Calculated properties

Calculations on a neutral S vacancy (next to 3 Cr) in CrNbS4 (P-6m2) (24-atom cell, from the pure elements) with optB88-vdW (remark: doubtful: it includes the strain energy of another functional's geometry) yield a formation energy of 2.15 eV.
With PET-OMAD-S (machine-learned potential), we obtain for the (010) surface of Ge2N2O (Cmc21) (8.8 Å film) a surface energy of 1.57 J/m².
Calculations on NiIr(110) (P4/mmm) (thickness t = 7.5 Å) with SevenNet-0 (machine-learned potential) yield a surface energy of 2.42 J/m².
Calculations on Si2CGe (R3m) with PBE yield a volume of 15.4 Å³ per atom.
With PBE, we obtain for Zr3TiN2 (Amm2) (remark: without LO-TO splitting) a highest zone-center phonon of 541 cm⁻¹.
Calculations on 2H-gallium monosulfide with PBE (remark: doubtful: it includes the strain energy of another functional's geometry) yield a formation energy of -0.64 eV per atom. Experimentally, it has a formation enthalpy of -210 kJ/mol (298 K).
Calculations on Zn2STe(11-20) (P3m1) (thickness t = 8.1 Å) with HSE06 yield a theoretical band gap of 2.95 eV. As measured, bulk ZnS0.5Te0.5 (alloy) has a band gap of 2.36 eV.
With PBE, we obtain for CdZn5Te2SSe3 (Cm) an electron effective mass of 0.11 electron masses.
With PW91, we obtain for Ga6As5N (P31m) a volume of 21.4 Å³ per atom.
With PBEsol, we obtain for HfWO4 (Pc) a formation energy of -2.65 eV per atom.
With HSE06@PBE, we obtain for a 2D form of InGaSe2 (P3m1) (number of layers: 4) an electron affinity of 4.49 eV.
With SevenNet-0 (machine-learned potential), we obtain for a neutral N vacancy (next to 3 Ga and 3 Sc) in YSc2Ga2N5 (R-3m) (30 atoms per supercell, pure elements as reference) a formation energy of 2.52 eV.
With HSE06, we obtain for In3GaP4 (Cm) a theoretical band gap of 1.48 eV. As measured, In0.75Ga0.25P (P63mc) has a band gap of 1.6 eV (nanostructure, 10 K, photoluminescence assigned to band-to-band emission).
With rev-vdW-DF2, we obtain for a 2D form of NbSeTe (P-3m1) (number of layers: 5) a density of states within about 0.2 eV of the Fermi level of 0.987 states/eV per atom.
With HSE06@PBE, we obtain for the (11-20) facet of Cs2O (cesium monoxide) (R-3m) (thickness t = 10.6 Å) a theoretical smallest direct gap of 1.845 eV. Experimentally, bulk Cs2O (R-3m) has a smallest direct gap of 2.2 eV (powder, 4.2 K, optical absorption).
Calculations on hexagonal close-packed aluminium(10-10) (thickness t = 9.8 Å) with PW91 yield a density of states within about 0.2 eV of the Fermi level of 0.500 states/eV per atom.
With PET-MAD-S 1.6 (machine-learned potential), we obtain for a neutral Si vacancy (site 2 of 5) in CSi7 (Amm2) (32-atom cell, C-rich) a formation energy of 2.07 eV.
With PBE, we obtain for the (001) surface of MnP-type WP (Pnma) (6.3 Å film) a work function of 4.87 eV.
With r2SCAN, we obtain for C incorporated on the N sublattice (site 3 of 5) in Al2B3N5 (Cm) (with 6.67% carbon) a lattice constant a of 5.676 Å, a lattice constant b of 2.679 Å, a lattice constant c of 11.60 Å, a mean distance from the doped site to its 3 nearest neighbours of 1.548 Å and a change in volume per atom of 0.684 %.
With PBE, we obtain for the (100) facet of ZrTiO4 (zirconium titanate) (I-4m2) (thickness t = 7.8 Å) a theoretical smallest direct gap of 3.242 eV. Experiment gives bulk ZrTiO4 (alloy, Pbcn) a band gap of 3.65 eV (diffuse reflectance at room temperature).
Calculations on the (111) surface of L12 LaPd3 (Pm-3m) (4.9 Å film) with r2SCAN yield a surface energy of 1.12 J/m².
Calculations on AuCuSn2(10-10) (P-3m1) (thickness t = 7.5 Å) with PBE yield a theoretical band gap of 0.00 eV.
Calculations on Pb incorporated on the Ag sublattice in sylvanite AuAgTe4 (1 out of 4) with LDA (remark: doubtful: it includes the strain energy of another functional's geometry) yield a substitution energy of -0.08 eV.
With PBE, we obtain for D022 niobium trialuminide(100) (thickness t = 7.7 Å) a work function of 4.53 eV.